First-principles data

Sn8RhIr5 (P1) by r2SCAN meta-GGA → atomic volume 20 Å^3/atom
Al2ZnO4 (Cmcm) by DFT (PBEsol) → atomic volume 9 Å^3/atom [experiment: Al2ZnO4 (Fd-3m): volume 9.46 Å³/atom (diffraction)]